Computed values

Formula; Space group; System; Theory; Calculated smallest direct gap [eV]; observed
Zn2GeO4; I-42d; (110) surface, 12.6 Å film; PBE; 2.189; bulk Zn2GeO4 (R-3): band gap = 4.4 eV (powder, diffuse reflectance)
In2Te5; Cmc21; -; HSE06@PBE; 1.274; -